{"formula": "Bi1 In4 P2 Sb1", "sg": "P-4m2, no. 115", "xc": "PBEsol", "elastic stiffness coefficient c44 [GPa]": 25.12, "polycrystalline Poisson's ratio ν (Hill average)": 0.319, "polycrystalline longitudinal sound velocity [km/s]": 3.648, "v_t (polycrystal) [km/s]": 1.882, "Debye temperature (elastic) [K]": 200.9}
{"formula": "SrCaNI", "sg": "R3m", "xc": "PET-MAD-S 1.6 (machine-learned potential)", "elastic stiffness coefficient c44 [GPa]": 27.94, "polycrystalline Poisson's ratio ν (Hill average)": 0.234, "polycrystalline longitudinal sound velocity [km/s]": 4.496, "v_t (polycrystal) [km/s]": 2.649, "Debye temperature (elastic) [K]": 299.4}
{"formula": "La3N2S", "sg": "P-3m1", "xc": "MACE-MPA-0 (machine-learned potential)", "elastic stiffness coefficient c44 [GPa]": 55.38, "polycrystalline Poisson's ratio ν (Hill average)": 0.286, "polycrystalline longitudinal sound velocity [km/s]": 5.038, "v_t (polycrystal) [km/s]": 2.757, "Debye temperature (elastic) [K]": 332.7}
{"formula": "Al3As2Sb", "sg": "P3m1", "xc": "PET-MAD-S 1.6 (machine-learned potential)", "elastic stiffness coefficient c44 [GPa]": 31.72, "polycrystalline Poisson's ratio ν (Hill average)": 0.262, "Vickers hardness H_V from an empirical formula [GPa]": 5.215, "polycrystalline longitudinal sound velocity [km/s]": 5.241, "v_t (polycrystal) [km/s]": 2.977, "Debye temperature (elastic) [K]": 336.8}
{"formula": "CaSiO2S", "sg": "P4mm", "xc": "SevenNet-l3i5 (machine-learned potential)", "elastic stiffness coefficient c44 [GPa]": 63.98, "polycrystalline Poisson's ratio ν (Hill average)": 0.233, "polycrystalline longitudinal sound velocity [km/s]": 8.191, "v_t (polycrystal) [km/s]": 4.833, "Debye temperature (elastic) [K]": 669.7}
{"formula": "Cd1 Si1 Sr1", "sg": "P63/mmc, no. 194", "xc": "HSE06", "elastic stiffness coefficient c44 [GPa]": 32.29, "polycrystalline Poisson's ratio ν (Hill average)": 0.189, "polycrystalline longitudinal sound velocity [km/s]": 4.440, "v_t (polycrystal) [km/s]": 2.748, "Debye temperature (elastic) [K]": 302.0}
{"formula": "Be2 Mg1 P2", "sg": "P-3m1, no. 164", "xc": "PET-OMAD-S (machine-learned potential)", "elastic stiffness coefficient c44 [GPa]": 57.91, "polycrystalline Poisson's ratio ν (Hill average)": 0.192, "polycrystalline longitudinal sound velocity [km/s]": 8.629, "v_t (polycrystal) [km/s]": 5.327, "Debye temperature (elastic) [K]": 724.2}
{"formula": "Cd2 Se1 Te4 Zn3", "sg": "R3m, no. 160", "xc": "Stillinger-Weber (force field)", "elastic stiffness coefficient c44 [GPa]": 19.17, "polycrystalline Poisson's ratio ν (Hill average)": 0.310, "polycrystalline longitudinal sound velocity [km/s]": 3.714, "v_t (polycrystal) [km/s]": 1.950, "Debye temperature (elastic) [K]": 210.6}
{"formula": "Cd1 O8 Sc4 Zn1", "sg": "F-43m, no. 216", "xc": "PBEsol", "elastic stiffness coefficient c44 [GPa]": 79.93, "polycrystalline Poisson's ratio ν (Hill average)": 0.318, "polycrystalline longitudinal sound velocity [km/s]": 7.201, "v_t (polycrystal) [km/s]": 3.717, "Debye temperature (elastic) [K]": 536.9}
{"formula": "Ga1 Sn2 Zr1", "sg": "I4/mmm, no. 139", "xc": "HSE06", "elastic stiffness coefficient c44 [GPa]": 21.31}
{"formula": "Al1 In4 N5", "sg": "I-4m2, no. 119", "xc": "MACE-MPA-0+D3(BJ) (machine-learned potential)", "elastic stiffness coefficient c44 [GPa]": 75.82, "polycrystalline Poisson's ratio ν (Hill average)": 0.326, "Vickers hardness H_V from an empirical formula [GPa]": 7.994, "polycrystalline longitudinal sound velocity [km/s]": 5.675, "v_t (polycrystal) [km/s]": 2.883, "Debye temperature (elastic) [K]": 394.5}
{"formula": "CdCN2", "sg": "I-42d", "xc": "PET-OMat-S (machine-learned potential)", "elastic stiffness coefficient c44 [GPa]": 6.16, "polycrystalline Poisson's ratio ν (Hill average)": 0.420, "polycrystalline longitudinal sound velocity [km/s]": 3.984, "v_t (polycrystal) [km/s]": 1.476, "Debye temperature (elastic) [K]": 192.3}
{"formula": "Al2 Li1 Nb1 O6", "sg": "R3, no. 146", "xc": "MACE-MPA-0 (machine-learned potential)", "elastic stiffness coefficient c44 [GPa]": 61.22, "polycrystalline Poisson's ratio ν (Hill average)": 0.279, "polycrystalline longitudinal sound velocity [km/s]": 7.465, "v_t (polycrystal) [km/s]": 4.130, "Debye temperature (elastic) [K]": 638.9}
{"formula": "C2 Nb3 P2 V1", "sg": "P3m1, no. 156", "xc": "PET-MAD-S 1.6 (machine-learned potential)", "elastic stiffness coefficient c44 [GPa]": 177.6, "polycrystalline Poisson's ratio ν (Hill average)": 0.247, "polycrystalline longitudinal sound velocity [km/s]": 7.671, "v_t (polycrystal) [km/s]": 4.449, "Debye temperature (elastic) [K]": 624.6}
{"formula": "Al1 Hf1 Pd2", "sg": "P63/mmc, no. 194", "xc": "PET-MAD-S 1.6 (machine-learned potential)", "elastic stiffness coefficient c44 [GPa]": 49.94, "polycrystalline Poisson's ratio ν (Hill average)": 0.328, "polycrystalline longitudinal sound velocity [km/s]": 4.823, "v_t (polycrystal) [km/s]": 2.440, "Debye temperature (elastic) [K]": 318.3, "experiment": "Al1 Hf1 Pd2 (Fm-3m): Debye temperature 182 K (polycrystal, calorimetric, T³ term of the low-temperature heat capacity)"}
{"formula": "C1 Ga1 Hf2", "sg": "R3m, no. 160", "xc": "PET-OMAD-S (machine-learned potential)", "elastic stiffness coefficient c44 [GPa]": 78.51, "polycrystalline Poisson's ratio ν (Hill average)": 0.239, "polycrystalline longitudinal sound velocity [km/s]": 4.583, "v_t (polycrystal) [km/s]": 2.684, "Debye temperature (elastic) [K]": 351.9}
{"formula": "Ge1 Nb2 Si1 Ta2", "sg": "P4mm, no. 99", "xc": "SevenNet-0 (machine-learned potential)", "remark": "doubtful: the cell is unstable against strain in DFT", "elastic stiffness coefficient c44 [GPa]": 54.79, "polycrystalline Poisson's ratio ν (Hill average)": 0.412}
{"formula": "Mg1 S3 Sr2", "sg": "P-3m1, no. 164", "xc": "PET-OMat-S (machine-learned potential)", "elastic stiffness coefficient c44 [GPa]": 36.00, "polycrystalline Poisson's ratio ν (Hill average)": 0.270, "polycrystalline longitudinal sound velocity [km/s]": 5.268, "v_t (polycrystal) [km/s]": 2.957, "Debye temperature (elastic) [K]": 338.3}
{"formula": "Cu1 Ti1 Zn1", "sg": "P4mm, no. 99", "xc": "PET-OMat-S (machine-learned potential)", "elastic stiffness coefficient c44 [GPa]": 72.73, "polycrystalline Poisson's ratio ν (Hill average)": 0.361}
{"formula": "Ir1 Ni3 Pt5", "sg": "P31m, no. 157", "xc": "PET-OMat-S (machine-learned potential)", "elastic stiffness coefficient c44 [GPa]": 74.66, "polycrystalline Poisson's ratio ν (Hill average)": 0.327, "polycrystalline longitudinal sound velocity [km/s]": 4.458, "v_t (polycrystal) [km/s]": 2.261, "Debye temperature (elastic) [K]": 312.3}
{"formula": "Ag1 Cu6 In1", "sg": "P-6m2, no. 187", "xc": "PET-OMAD-S (machine-learned potential)", "elastic stiffness coefficient c44 [GPa]": 37.26, "polycrystalline Poisson's ratio ν (Hill average)": 0.374, "polycrystalline longitudinal sound velocity [km/s]": 4.333, "v_t (polycrystal) [km/s]": 1.944, "Debye temperature (elastic) [K]": 276.4}
{"formula": "Ti3Mo3IrCu", "sg": "R3", "xc": "PET-MAD-S 1.6 (machine-learned potential)", "elastic stiffness coefficient c44 [GPa]": 95.27, "polycrystalline Poisson's ratio ν (Hill average)": 0.304, "polycrystalline longitudinal sound velocity [km/s]": 5.553, "v_t (polycrystal) [km/s]": 2.944, "Debye temperature (elastic) [K]": 397.1}
{"formula": "Hg7 S2 Se3 Te2", "sg": "R3m, no. 160", "xc": "Stillinger-Weber (force field)", "elastic stiffness coefficient c44 [GPa]": 16.47, "polycrystalline Poisson's ratio ν (Hill average)": 0.349, "polycrystalline longitudinal sound velocity [km/s]": 3.010, "v_t (polycrystal) [km/s]": 1.449, "Debye temperature (elastic) [K]": 158.5}
{"formula": "LuScCu2O4", "sg": "P-3m1", "xc": "MACE-MPA-0+D3(BJ) (machine-learned potential)", "elastic stiffness coefficient c44 [GPa]": 9.17, "polycrystalline Poisson's ratio ν (Hill average)": 0.385, "polycrystalline longitudinal sound velocity [km/s]": 5.394, "v_t (polycrystal) [km/s]": 2.330, "Debye temperature (elastic) [K]": 328.6}
{"formula": "Bi1 Mg3 N1", "sg": "Pm-3m, no. 221", "xc": "PBEsol", "elastic stiffness coefficient c44 [GPa]": 68.74, "polycrystalline Poisson's ratio ν (Hill average)": 0.202, "polycrystalline longitudinal sound velocity [km/s]": 5.183, "v_t (polycrystal) [km/s]": 3.167, "Debye temperature (elastic) [K]": 405.6}
{"formula": "Ga5 In1 Sb6", "sg": "P3m1, no. 156", "xc": "PBEsol", "elastic stiffness coefficient c44 [GPa]": 24.67, "polycrystalline Poisson's ratio ν (Hill average)": 0.268, "Vickers hardness H_V from an empirical formula [GPa]": 4.082, "polycrystalline longitudinal sound velocity [km/s]": 3.908, "v_t (polycrystal) [km/s]": 2.199, "Debye temperature (elastic) [K]": 235.6}
{"formula": "Mn2 Ni3 Y1", "sg": "P6/mmm, no. 191", "xc": "MACE-MPA-0 (machine-learned potential)", "elastic stiffness coefficient c44 [GPa]": 64.06, "polycrystalline Poisson's ratio ν (Hill average)": 0.260, "polycrystalline longitudinal sound velocity [km/s]": 5.624, "v_t (polycrystal) [km/s]": 3.202, "Debye temperature (elastic) [K]": 431.2}
{"formula": "MgO", "sg": "P42/mnm", "xc": "PET-OMAD-S (machine-learned potential)", "elastic stiffness coefficient c44 [GPa]": 45.21, "polycrystalline Poisson's ratio ν (Hill average)": 0.358, "experiment": "MgO (Fm-3m): Poisson's ratio 0.175"}
{"formula": "Hf1 Ir1 Mg1 Tl1", "sg": "F-43m, no. 216", "xc": "HSE06", "elastic stiffness coefficient c44 [GPa]": 85.77, "polycrystalline Poisson's ratio ν (Hill average)": 0.385}
{"formula": "As1 Be1 Rb1", "sg": "P-6m2, no. 187", "xc": "MACE-MPA-0 (machine-learned potential)", "elastic stiffness coefficient c44 [GPa]": 17.53, "polycrystalline Poisson's ratio ν (Hill average)": 0.235, "polycrystalline longitudinal sound velocity [km/s]": 4.627, "v_t (polycrystal) [km/s]": 2.722, "Debye temperature (elastic) [K]": 306.6}
{"formula": "Cu2 Pt1 Ti1", "sg": "P4/mmm, no. 123", "xc": "SevenNet-l3i5 (machine-learned potential)", "elastic stiffness coefficient c44 [GPa]": 44.71, "polycrystalline Poisson's ratio ν (Hill average)": 0.368}
{"formula": "Ru2 V1 Zr1", "sg": "P4/mmm, no. 123", "xc": "PET-OMat-S (machine-learned potential)", "elastic stiffness coefficient c44 [GPa]": 46.72, "polycrystalline Poisson's ratio ν (Hill average)": 0.368, "polycrystalline longitudinal sound velocity [km/s]": 5.454, "v_t (polycrystal) [km/s]": 2.496, "Debye temperature (elastic) [K]": 335.3}